[DFT-PBE] VTi₂CN₂ (101̄0) [P3̄m1], 5.2 Å thick film (remark: doubtful): γ_surf = 2.57 J/m2
[DFT (r2SCAN)] In3GaAl2As6 [Pm]: crystal density = 4.971 g/cm^3, mean NN distance = 2.497 Å, lattice parameter a = 7.209 Å, length of lattice vector b = 4.165 Å, c-axis lattice parameter = 10.21 Å, cell angle beta (conventional cell) = 90.04 deg
[HSE06@PBE] AlInN₂ (112̄0) [P3m1], 5.0 Å thick film: calculated minimum direct energy gap = 1.792 eV [measured: Al0.5In0.5N (alloy, wurtzite, P63mc): optical gap 2.56 eV (film, sputtered on sapphire, degenerate n-type 10^20-10^21 cm-3, Burstein-Moss shifted)]
[DFT-PBEsol] fcc palladium, substitutional Ag impurity (Ag_Pd), on 1 of 27 sublattice sites: N(E) within ~0.4 eV of E_F = 1.695 states/eV per atom
[DFT-PBEsol] Li₈I₇Br [I4/mmm], far configuration: pair interaction energy E_int (negative values indicate attraction) = 0.018 eV
[CHGNet 0.3.0 (machine-learned potential)] Co₂CaAs₂ (101) [I4/mmm], 11.0 Å thick film: γ_surf = 0.80 J/m2
[PBE+D3(BJ)] Se₅S [C2], neutral S-on-Se antisite (S_Se) (site 2 of 3), 36-atom host supercell: average nearest-neighbor outward relaxation at the defect site = -0.054 Å, maximum host-atom displacement = 0.070 Å
[DFT-PBEsol] CoPtO₂ (112̄0) [R3̄m], 7.0 Å thick film: γ_surf = 1.88 J/m2
[DFT (r2SCAN)] GeSb₂STe₃ [R3m], neutral Ge vacancy (V_Ge), 28-atom cell, chemical potentials of the pure elements (remark: doubtful: it includes the strain energy of another functional's geometry): energy of formation = 0.95 eV
[DFT (LDA)] GeSiO₄ (010) [Cmmm], 12.2 Å thick film: conduction band minimum below the vacuum level = 5.86 eV
[r2SCAN+D3(BJ)] HfO2 [P42/nmc]: atomic volume = 11.0 A^3/atom [measured: HfO2 (P21/c): volume 11.53 Å³/atom (diffraction)]
[DFT (LDA)] CdMnTe2 [P-3m1], (11-20) surface, 6.1 Å film: N(E) within ~0.2 eV of E_F = 0.549 states/eV per atom, near-E_F spin polarization = -4.24 %, largest single-site spin moment (m_max) = 4.028 μ_B